Calculated properties

1. EuLaAu7 (R-3m): PBE+U maximum spin magnetic moment on a single atom 6.740 μB
2. NaCrO2 (C2/m): optB86b-vdW maximum spin magnetic moment on a single atom 2.749 μB
3. FeCr2S4 (Fd-3m), +1.2% uniaxial strain along [110]: HSE06 maximum spin magnetic moment on a single atom 3.243 μB [experimental value: FeCr2S4 (Fd-3m): ordered moment 4.2 μB (for Fe, at 4.2 K, by neutron diffraction, on a powder)]
4. clinopyroxene CaMnGe2O6: PBE+U maximum spin magnetic moment on a single atom 4.620 μB [experimental value: ordered moment 4.44 μB (for Mn, 1.4 K, neutron powder diffraction)]
5. Gd2Mo4Si3C3 (Cmcm): PBE+U maximum spin magnetic moment on a single atom 6.890 μB
6. Li4Mn3NiO8 (C2/m): r2SCAN maximum spin magnetic moment on a single atom 3.720 μB
7. BaAgCrF6 (P-31c): PBE+U maximum spin magnetic moment on a single atom 2.920 μB
8. BaSrFeBiO6 (F-43m), at 2 GPa: optB86b-vdW (remark: not the ground state) maximum spin magnetic moment on a single atom 2.432 μB
9. Ni3HgIn (P6_3/mmc): PBE maximum spin magnetic moment on a single atom 0.000 μB
10. K2CuMnF6 (P4mm): PBE+U maximum spin magnetic moment on a single atom 4.600 μB
11. K2CoGe2O6 (C222_1): r2SCAN maximum spin magnetic moment on a single atom 2.640 μB
12. Pr2ZnTiO6 (Fm-3m): PBEsol maximum spin magnetic moment on a single atom 1.971 μB
13. Ba4CaCr5O15 (P4/m): r2SCAN maximum spin magnetic moment on a single atom 2.430 μB
14. CsCrP2Se7 (C2), at 0.5 GPa: HSEsol maximum spin magnetic moment on a single atom 3.089 μB
15. NaSbV2O6 (P4mm): PBE+U maximum spin magnetic moment on a single atom 1.050 μB
16. Lu5NiPb3 (P6_3/mcm): PBE maximum spin magnetic moment on a single atom 0.000 μB
17. Rb4NiBi2 (C222_1): PBE maximum spin magnetic moment on a single atom 0.860 μB
18. AgPbCrF6 (P-31c): PBE+U maximum spin magnetic moment on a single atom 2.920 μB
19. Gd3Ni7P4 (C2/m): PBE+U maximum spin magnetic moment on a single atom 6.890 μB
20. orthorhombic Ca3Mn2O7 (Cmc2_1): PBEsol maximum spin magnetic moment on a single atom 2.629 μB
21. LiVF3 (R-3), -4.5% biaxial strain in the (0001) plane: WC maximum spin magnetic moment on a single atom 1.980 μB
22. cubic perovskite SrRuO3: LDA (remark: not the ground state; doubtful) maximum spin magnetic moment on a single atom 0.820 μB [experimental value: SrRuO3 (perovskite, Pnma): ordered moment 1.4 μB (for Ru, neutron diffraction)]
23. BaV6O16 (Amm2): r2SCAN maximum spin magnetic moment on a single atom 0.000 μB
24. Pb2ZrRuO6 (P4/mmm): HSE06 maximum spin magnetic moment on a single atom 1.188 μB